DFT results

crystal	symmetry	system	functional	remark	formation energy [eV/atom]	expt.
SnSi$_2$	Fm$\bar{3}$m	-	PET-OMat-S (machine-learned potential)	-	0.74	-
K2TaNbO6	Fm-3m	-	DFT (PBEsol)	-	-2.70	-
Mn$_2$Ta Laves phase	-	-	PET-OMat-S (machine-learned potential)	-	-0.27	formation enthalpy -43 kJ/mol (give or take 0.026, by direct synthesis calorimetry)
BiSnBaNaO$_6$	F$\bar{4}$3m	-	DFT (PBEsol)	-	-1.62	-
NbTiBa$_2$O$_6$	Fm$\bar{3}$m	-	SevenNet-l3i5 (machine-learned potential)	-	-2.93	-
GaIn$_2$AsSb$_2$	P3m1	-	DFT-LDA	-	-0.13	-
Sr2SnRuO6	I4/m	-	SCAN	doubtful: it includes the strain energy of another functional's geometry	-2.24	-
ThGa	R-3m	-	rVV10+SOC	doubtful: it relaxed to a cell whose proportions differ from the given one's by over 8%	-0.26	-
AgCuAs2Te2	Pmn21	-	r²SCAN+D4	-	-0.01	-
Hg$_2$CdSe$_3$	Cm	-	DFT-LDA	doubtful: it includes the strain energy of another functional's geometry	-0.29	-
TaSi$_5$C$_6$	R3	-	DFT (PBE)	-	-0.04	-
HfSiCSn	Pmm2	-	DFT (PBE)	-	0.40	-
AlGa$_2$In$_3$Sb$_6$	P3m1	P3m1 ordering, 12% unlike pairs	DFT (PBEsol)	-	-0.07	-
ordered ZrS$_{1.5}$Te$_{0.5}$	P3m1	-	optB88-vdW	-	-1.63	-
ordered Hg$_{0.2}$Cd$_{0.8}$S$_{0.6}$Se$_{0.4}$	R3m	-	MACE-MPA-0 (machine-learned potential)	-	-0.54	-
trippkeite (CuAs$_2$O$_4$)	-	-	DFT (PBEsol)	-	-1.05	-
Ti3TlC	Pm-3m	-	PET-OMat-S (machine-learned potential)	-	-0.47	-
GeScSbS4	R3m	-	rVV10	-	-0.95	-
Mn$_3$Cd$_2$O$_8$	C2/m	-	WC	-	-1.77	-
Si2CGe	Pmn21	-	DFT-LDA	-	0.16	-
Au$_3$LaBa$_2$O$_7$	Pmmm	-	BLYP	doubtful: it includes the strain energy of another functional's geometry	-1.67	-
Cu2InAlO4	P-3m1	-	DFT (PBEsol)	-	-1.54	-
ZrPbO$_3$	P4mm	-	r2SCAN meta-GGA	-	-2.70	-
PbSiC2	P3m1	-	DFT (PBE)	-	0.84	-